Q: What does revTPSS give for CuNi₂O₄ (Fd-3m, #227)?
A: The total magnetic moment per atom is 0.14 μB per atom.

Task: estimate the LDA result for Ni₂NBr (P-6m2, #187) (at 10 GPa).
Answer: total magnetic moment per atom 0.00 μB per atom

Experiment gives Ni0.75Pd0.25 (alloy, Fm-3m) at ambient pressure a saturation moment per atom of 0.59 μB.
Task: estimate the PBE result for Ni3Pd (Fm-3m) (at 5 GPa).
Answer: total magnetic moment per atom 0.52 μB per atom

Task: estimate the PBEsol result for InVO3 (R3c) (-3.6% uniaxial strain along [0001]).
Answer: total magnetic moment per atom 0.39 μB per atom